DFT results

Formula & Space group & Case & Theory & Remark & Result & experiment \\
\hline
double perovskite Ba2MgMoO6 & - & - & HSE06+BSE & - & binding energy of the lowest direct exciton 1.121 eV & - \\
C6N6O3 & #4 & - & r²SCAN+D4 & doubtful & hole mass (harmonic mean over directions) 8.179 m_e & - \\
Bi2S2Te & #139 & - & r2SCAN & - & reflectance at 589 nm 55.06 %; refractive index at 589 nm 5.229; extinction coefficient at 589 nm 2.782; refractive index at 193 nm 1.278; extinction coefficient at 193 nm 1.727 & - \\
C22F14 & #12 & at 4 GPa & r²SCAN+rVV10 & - & computed smallest direct gap 2.293 eV & C22F14 (P21/c): band gap = 2.5 eV (film, 10 nm) \\
EuPt & #194 & - & HSE06 & - & transverse speed of sound in a polycrystal 1.570 km/s; elastic Debye temperature 174.9 K & - \\
MnCoGe & #107 & - & HISS & doubtful: it relaxed to a cell whose proportions differ from the given one's by over 8% & volume 14 Å³/atom & - \\
SrLaAgZn & #6 & Pm order with 75% unlike pairs & HSE06 & - & computed band gap 0.0 eV & - \\
CsPbH & #11 & on the lattice of CsSnH & HSE06 & - & computed smallest direct gap 1.006 eV & - \\
ordered GeSe0.75Te0.25 & #6 & +1.6% uniaxial strain along [010] & rSCAN & - & mean electron effective mass 0.28 m_e & - \\
HfTaSeTe3 & Pm & +1% biaxial strain in the (001) plane & HSE06 & - & computed band gap 0.0 eV & - \\
ScCo2C & #180 & +1.2% uniaxial strain along [1-100] & r2SCAN & - & mean transverse strain -0.393 % & - \\
Ta3Co4Ge4 & #71 & - & rSCAN & doubtful: it includes the strain energy of another functional's geometry & formation energy -0.2 eV/atom & - \\
CaPd4O8 & #166 & - & r2SCAN & - & formation energy -0.9 eV/atom & - \\
ordered FeSn1.25Si0.75 & #5 & - & PBEsol & - & formation energy 0.0 eV/atom & - \\
KMg4As3 & #123 & - & optPBE-vdW & - & hole mass (harmonic mean over directions) 0.642 m_e & - \\
La2IrO5 & I4/m & -0.8% biaxial strain in the (100) plane & r2SCAN & - & volume 15 Å³/atom & - \\
TaMn4PtC2 & #71 & - & HSE06 & doubtful: it relaxed to a cell whose proportions differ from the given one's by over 8% & density of states within about 0.2 eV of the Fermi level 0.358 states/eV per atom; spin polarisation near the Fermi level 34.81 %; largest spin moment on one atom 3.894 μB & - \\
MgMo2O4 & #74 & - & PBEsol & - & formation energy -1.9 eV/atom & - \\
SrHOBr & #186 & - & PBEsol & without LO-TO splitting & highest zone-center phonon frequency 3608 cm-1 & - \\
GePb8C3 & P3m1 & - & HSE06 & - & density of states within about 0.4 eV of the Fermi level 0.360 states/eV per atom & - \\
B2 NpTe & - & - & MS1 & - & volume 25 Å³/atom & - \\
Rh2CoPb & #139 & +3% shear strain between [001] and [100] & PBEsol+DMFT & - & largest lasting moment of a d shell in the paramagnet 1.842 μB; largest instantaneous moment of a d shell 1.981 μB & - \\
low-temperature orthorhombic La2CuO4 & - & +3% biaxial strain in the (001) plane & SevenNet-l3i5 (machine-learned potential) & - & energy relative to the unstrained cell 12.93 meV/atom; mean in-plane stress, positive in tension 4.762 GPa & - \\
ordered Cd0.75Hg0.25Se0.25Te0.75 & #156 & - & r2SCAN & - & elastic Debye temperature 155.9 K & - \\
Pd2FeCo & #44 & - & LDA & without LO-TO splitting & highest zone-center phonon frequency 298 cm-1 & - \\
InAlPBi & #156 & - & r2SCAN & - & elastic Debye temperature 212.7 K & - \\
TiSi3O8 & #10 & +1% biaxial strain in the (001) plane & r2SCAN & doubtful & mean electron effective mass 1.21 m_e & - \\
Cu2Cr3NbS8 & #166 & - & r²SCAN+rVV10 & - & volume 17 Å³/atom & - \\
HfPo & #194 & - & r2SCAN & without LO-TO splitting & highest zone-center phonon frequency 136 cm-1 & - \\
Zr3NbSi2 & Cmcm & - & PET-OMAD-S (machine-learned potential) & - & shear modulus (Hill average) 74.89 GPa; Young's modulus (Hill average) 186.7 GPa; Poisson's ratio (Hill average) 0.246; longitudinal speed of sound in a polycrystal 5.857 km/s; transverse speed of sound in a polycrystal 3.397 km/s; elastic Debye temperature 428.1 K & - \\
V4Cr & #166 & -1% uniaxial strain along [0001] & r2SCAN & - & mean transverse strain 0.419 % & - \\
ordered HgAl1.5Ga0.5Te4 & #5 & - & r2SCAN & - & density 5.663 g/cm³; mean distance to the nearest neighbour 2.667 Å; lattice constant a 8.802 Å; lattice constant b 11.90 Å; lattice constant c 8.807 Å; β of the conventional cell 90.01 ° & - \\